DFT results

Task: estimate the PBEsol result for LiAgTa2O6 (space group No. 146) (-1% biaxial strain in the (0001) plane).
Answer: strain normal to the (0001) plane 0.827 %

Q: What does PBEsol give for MnFeCo6Si8 (space group R3)?
A: The magnetic moment is 0.12 μB/atom.

Q: What does PET-MAD-S 1.6+D3(BJ) (machine-learned potential) give for thortveitite-type Y2Si2O7 (-1.5% biaxial strain in the (001) plane)?
A: The volume is 12.8 Å³/atom.
Measurements on unstrained Y2Si2O7 (C2/m) find a volume of 12.91 Å³/atom (100 K, diffraction).

Q: What does PBEsol give for SiC3 (space group P-4m2) (+4.5% biaxial strain in the (001) plane, other dimensions held)?
A: The static dielectric constant is 8.9.

Q: What does HSE06@PBE give for In4GaP4As (space group Cm) (+1% biaxial strain in the (001) plane) (remark: doubtful: the k-mesh, or the interpolation on it, may be too coarse)?
A: The calculated smallest direct gap is 1.160 eV.

Q: What does PET-OMat-S (machine-learned potential) give for GeSi2N4 (space group No. 6) (+1.5% uniaxial strain along [010])?
A: The volume is 11.4 Å³/atom.

Q: What does rSCAN give for Ba2ZrSnO6 (space group P4/mmm) (+0.5% biaxial strain in the (001) plane)?
A: The electron effective mass is 0.32 m_e.

Q: What does LDA give for Al2NP (space group P3m1) (at 5 GPa)?
A: The volume is 14.1 Å³/atom.

Q: What does LDA give for In2GaAlP4 (space group No. 115)?
A: The electron effective mass is 0.11 m_e.

Q: What does r²SCAN+D3(BJ) give for LiAsI4 (space group No. 12)?
A: The lowest optical phonon at the zone centre (negative if imaginary) is -37.96 cm⁻¹.

Task: estimate the PBE+D3(BJ) result for In3GaSe3S (space group P3m1) (+2.4% biaxial strain in the (0001) plane, other dimensions held).
Answer: energy relative to the unstrained cell 8.797 meV/atom and mean in-plane stress, positive in tension 2.027 GPa

Q: What does BLYP give for Ni2Si (space group No. 62) (remark: doubtful: it includes the strain energy of another functional's geometry)?
A: The formation energy is -0.32 eV/atom.
Measurements on it find a formation enthalpy of -132 kJ/mol (anti-PbCl2 type, low-temperature form, 298 K).

Q: What does HSE06 give for a two-dimensional crystal of HfS2 (+2.25% biaxial strain in its plane)?
A: The ionization potential is 7.08 eV.

Q: What does PBE give for ordered VS1.5Se0.5 (space group No. 156) (remark: doubtful: it includes the strain energy of another functional's geometry)?
A: The formation energy is -0.84 eV/atom.

Q: What does CHGNet 0.3.0 (machine-learned potential) give for Mn3O4 (space group No. 216) (remark: without LO-TO splitting)?
A: The highest zone-center phonon is 459 cm-1.
In the lab, Mn3O4 (tetragonal spinel, I41/amd) shows a highest zone-centre phonon of 660 cm⁻¹ (single crystal, 300 K, Raman scattering).

Q: What does TPSS give for antifluorite Mg2Si (remark: without LO-TO splitting)?
A: The highest zone-center phonon is 275 cm-1.
In experiments on it, the highest zone-centre phonon is 266.9 cm⁻¹ (300 K, infrared-active TO mode).